Crystal	Symmetry	Case	Functional	Remark	Result
Cd1 S3 Zn2	Cc, No. 9	-	DFT-HSE06	-	aa component of the lattice thermal conductivity tensor at 300 K (phonon Boltzmann equation, DFT-HSE06) 12.61 W/m-K; lattice thermal conductivity along the b axis at 300 K from the Boltzmann transport equation with HSE06 11.32 W/m-K; HSE06 lattice thermal conductivity κ_lat in the c direction at 300 K from the phonon Boltzmann equation 12.24 W/m-K; phonon mean free path at 50% cumulative lattice thermal conductivity at 300 K (BTE, HSE06) 256.8 nm; directionally averaged lattice thermal conductivity κL of the isotopically pure crystal at 300 K from the HSE06 phonon BTE 12.45 W/m-K; relative contribution of four-phonon processes to the scattering of heat-carrying modes at 300 K, from the Boltzmann transport equation with HSE06 16.0 %
Ag1 Sb1 Se1	Pnma, No. 62	-	TASK	-	computed min. direct gap minus Eg (TASK mGGA) 0.00 eV
Ga4 Ni1 Y1	Cmcm, No. 63	-	DFT-r2SCAN	-	E_f -0.56 eV/atom
ScNbPd2Sn2	R3m	temperature: 300, mass of: Pd, mass: 58.7	Boltzmann equation in r²SCAN, with Pd's mass set to 58.7	-	wave-like tunneling fraction of the lattice thermal conductivity at 300 K from the Boltzmann transport equation in r2SCAN with the mass of one element altered 0.61 %; 4-phonon to total scattering rate ratio τ_4ph⁻¹/τ_tot⁻¹ for heat-carrying modes with one element's mass rescaled (phonon BTE, r2SCAN, 300 K) 3.2 %; Λ50 at 300 K (phonon BTE, r2SCAN, mass of one element changed) 100.9 nm; BTE-calculated LTC along the a axis at 300 K using r2SCAN with one element assigned a different mass 13.23 W/m-K; κL along b at 300 K (r2SCAN, phonon BTE, modified mass for one element) 13.23 W/m-K; κL along c at 300 K (r2SCAN BTE, mass of one atomic species changed) 11.22 W/m-K
Hg2 K5 Te5	C2/m, No. 12	-	r²SCAN+rVV10	-	mean atomic volume 37.0 Å³/atom
KBaGa	P-3m1	-	DFT-PBEsol	-	ρ 2.89 g/cm³; ΔE vs. competing phases 15 meV/atom; DOS(EF) 0.75 per eV per atom
Ge1 Pt1 S1	Pca2_1, No. 29	-	DFT-HSE06	-	net magnetization 0.00 μB/atom
As4 Cd2 Si1 Sn1	I-4, No. 82	-	DD-r²SCANH with spin-orbit coupling	-	DD-r²SCANH direct–fundamental gap difference Eg,dir − Eg 0.00 eV
La1 Ni5 Si2	Immm, No. 71	-	DFT-r2SCAN	-	E_f -0.53 eV/atom
Al2 Ga2 Mn3	C2/m, No. 12	-	time-dependent r²SCAN	-	position of the main maximum of −Im(1/ε) in TD-DFT 17.2 eV
Cl1 O2 Pb1 Sb1	Cmcm, No. 63	-	derived from AMSET without the carriers' screening of phonons (r²SCAN's bands fitted to HSE06's, with spin-orbit coupling), and from the phonons' Boltzmann equation (r²SCAN+rVV10)	-	p-type zT_max at 600 K with κ_lat extrapolated from 300 K 0.118
Ge1 Pb2 Se2 Te1	P3m1, No. 156	-	DFT-HSE06	-	computed direct band gap 0.88 eV; computed band gap including spin-orbit coupling 0.48 eV
B2 Gd1 Ru3(21-30)	P6/mmm, No. 191	-	DFT-r2SCAN	-	vacuum work function 3.55 eV
La2 O2 Sn1	I4/mmm, No. 139	pH: 7	a Pourbaix diagram (r²SCAN, with tabulated energies of ions and oxides)	-	Pourbaix decomposition energy at pH 7 and 1.23 V 2.39 eV/atom; fraction of non-O, non-H atoms dissolved or released as gas at pH 7 and 1.23 V 67 %; V(O-containing solid products)/V(parent) at pH 7, E = 1.23 V 0.3
As1 Se2	P2_1, No. 4	temperature: 600, bands: hse06, carriers: electrons, doping: 19	perturbation theory (r²SCAN)	-	electronic contribution to the dielectric constant as entered in AMSET 10.2
Cd2Mn3O8	C2/m	temperature: 300, mass of: Cd, mass: 300.0	Boltzmann equation in r²SCAN+U, with Cd's mass set to 300	without scattering by spins	κ_lat,b(300 K) from r²SCAN+U BTE calculations with the mass of one atomic species changed 7.91 W/m-K; c-axis lattice thermal conductivity at 300 K from the Boltzmann transport equation in r2SCAN+U with the atomic mass of one element modified 9.96 W/m-K
O1 Ti3 Zn1	Cmcm, No. 63	-	DFT-PBEsol	-	phonon contribution to the resistivity at T = 300 K along the best-conducting axis 25.07 μΩ cm; resistivity anisotropy ρ_max/ρ_min 4.09; Ziman resistivity ρe-ph at T = 77 K 5.28 μΩ cm; relative temperature coefficient of the electron-phonon resistivity, d(ln ρ)/dT, at 300 K 0.396 % per K; Drude scattering time τ at 300 K 9.6 fs; plasma frequency (PBEsol) 3.25 eV
TiAl3-type NbGa3	-	-	vdW-DF-cx	-	ρ 8.04 g/cm³; ΔE vs. competing phases -24 meV/atom; DOS(EF) 0.17 per eV per atom
Ba1 O6 Pb1 Si2	Cmcm, No. 63	-	an optimally tuned hybrid with spin-orbit coupling	-	computed bandgap 6.13 eV
Ca1 Cs1 O3 Tl1	C2/c, No. 15	-	DFT-r2SCAN	-	net magnetization 0.00 μB/atom
Au1 Mo1 Ti2	P4/mmm, No. 123	-	Ziman's formula (on r²SCAN's electron-phonon coupling, with PBEsol's spin-orbit correction)	-	r2SCAN phonon-limited temperature coefficient of resistivity α at 300 K with any correction for spin-orbit coupling 0.363 % per K
half-Heusler yttrium platinum antimonide	-	-	HSEsol	-	net magnetization 0.00 μB/atom
In2SbSe	P4/mmm	-	r²SCAN+rVV10	-	E_f -0.36 eV/atom
malayaite (CaSnSiO5)	-	(100) face	DFT-r2SCAN	-	surface formation energy 0.84 J/m2